Simulation summary

* CuTaSe3 in Amm2, orthorhombic: PET-OMAD-S (machine-learned potential) volume 20 Å³/atom
* Cu3In2AlO6 in P-3m1, trigonal, ε_biax = +0.5% in the (10-10) plane: PBEsol volume 12 Å³/atom
* ordered Hf0.25Ti0.75O2 in Cm, monoclinic, ε_biax = -1.5% in the (001) plane: PET-OMAD-S (machine-learned potential) volume 12 Å³/atom
* Tl6NI3 in Fm-3m: PBEsol volume 39 Å³/atom
* Mo3Fe3Al2 in R-3m: MACE-MPA-0 (machine-learned potential) volume 13 Å³/atom
* zinc-blende CdS in F-43m: AM05 volume 25 Å³/atom [experiment: volume 24.81 Å³/atom (diffraction)]
* InGa4Sb5 in R3m, -2% biaxial strain in the (0001) plane: PET-OMat-S (machine-learned potential) volume 30 Å³/atom
* SnSi5 in Imm2, orthorhombic, under 1 GPa: GFN1-xTB (tight binding) volume 23 Å³/atom
* gamma-Ge3N4: PBEsol volume 10 Å³/atom
* MnFeNi in P3m1, trigonal: PBEsol volume 10 Å³/atom
* BaCaW2O8 in I-4, at 15 GPa: PBE volume 13 Å³/atom
* Li6SbBi in R-3m, rhombohedral, ε_biax = +1% in the (0001) plane: PBEsol volume 18 Å³/atom
* In2Ga5As7 in R3m, rhombohedral, ε_biax = -1% in the (0001) plane: PET-OMAD-S (machine-learned potential) volume 24 Å³/atom
* NbW in Pm-3m, cubic: PET-OMat-S (machine-learned potential) volume 17 Å³/atom
* In3GaN4 in P3m1, +3.6% biaxial strain in the (10-10) plane: CHGNet 0.3.0 (machine-learned potential) volume 15 Å³/atom
* InCuO in Cmme, orthorhombic, under 1.5 GPa: PBEsol (remark: doubtful) volume 16 Å³/atom
* KTlAl2F8 in Cmmm, orthorhombic, ε_biax = +2% in the (001) plane: PBEsol volume 14 Å³/atom
* La3Fe5SnO14 in P321, trigonal: PBE+U volume 14 Å³/atom
* Cd2SeTe in R3m: PET-OMat-S (machine-learned potential) volume 33 Å³/atom
* Tm2Dy2Ni4Sn7 in I4/mmm, tetragonal: PBE volume 21 Å³/atom
* InAl2Sb2As in P3m1, trigonal: MS2 volume 29 Å³/atom
* In5AlN6 in Cm: GFN1-xTB (tight binding) volume 16 Å³/atom
* Ti2CN in Cmmm, orthorhombic: PET-OMat-S (machine-learned potential) volume 10 Å³/atom
* Ge2SiC in P3m1, trigonal, ε_biax = +1.5% in the (0001) plane: GFN1-xTB (tight binding) volume 19 Å³/atom
* Ag2PbGeTe4 in Ama2, orthorhombic, ε_biax = -0.8% in the (001) plane: PET-OMat-S (machine-learned potential) volume 32 Å³/atom
* hcp Ru in P63/mmc, at 4 GPa: GFN1-xTB (tight binding) volume 14 Å³/atom [experiment: Ru (P63/mmc) at ambient pressure: volume 13.55 Å³/atom (diffraction)]
* ordered Cd0.5Mg1.5SnO4 in Imm2, orthorhombic: PET-OMat-S (machine-learned potential) volume 13 Å³/atom
* EuZnS2 in R-3m: PBE volume 21 Å³/atom
* CuSn in P6/mmm, hexagonal: RPBE volume 21 Å³/atom [experiment: CuSn (P63/mmc): volume 19.33 Å³/atom (diffraction)]
* Gd2Ir3Si5 in Ibam, orthorhombic: PBE+U volume 17 Å³/atom
* ordered PbZr0.5Ti0.5O3 in P4mm, tetragonal: r²SCAN volume 14 Å³/atom
* RhCu in Pmma: PET-OMat-S (machine-learned potential) volume 13 Å³/atom